Simulation summary

formula  symmetry  case  theory  remark  result  measured
orthorhombic SrMg2Sn2  Cmme  germanium at the tin position (Ge_Sn) (4-fold site), 1 in 12  PBEsol  -  density of states within about 0.4 eV of the Fermi level 0.229 states/eV per atom  -
trigonal BeZnTe2  P3m1  neutral tellurium interstitial (Te_i), 36-atom cell  DSH  -  calculated widest gap near the Fermi level 2.452 eV; calculated gap between filled and empty levels 2.452 eV  -
zircon-type yttrium orthovanadate  -  niobium at the yttrium position (Nb_Y), 1 in 6  HSE06  doubtful: it includes the strain energy of another functional's geometry  substitution energy 5.64 eV  -
monoclinic Co2Ti3Ge4  C2/m  -  r2SCAN  -  mean distance from Ti to its 6 nearest neighbours 2.684 Å  -
triclinic Cs6Na3Ir3O2Cl16  P-1  far pair  rVV10  -  net spin moment of the cell 2 μB; largest spin moment on one atom 0.424 μB  -
monoclinic PbGe2F6(010) slab  C2/m  10.4 Å film  PBEsol  -  ionization energy 6.05 eV  -
monoclinic SrAg2Te2(001) slab  C2/c  13.5 Å film  PBEsol  -  ionization energy 4.60 eV  -
monoclinic La3SbO3  C2/m  -  MACE-MPA-0+D3(BJ) (machine-learned potential)  -  volume 21.5 Å³/atom  volume = 22.02 Å³/atom (293 K, diffraction)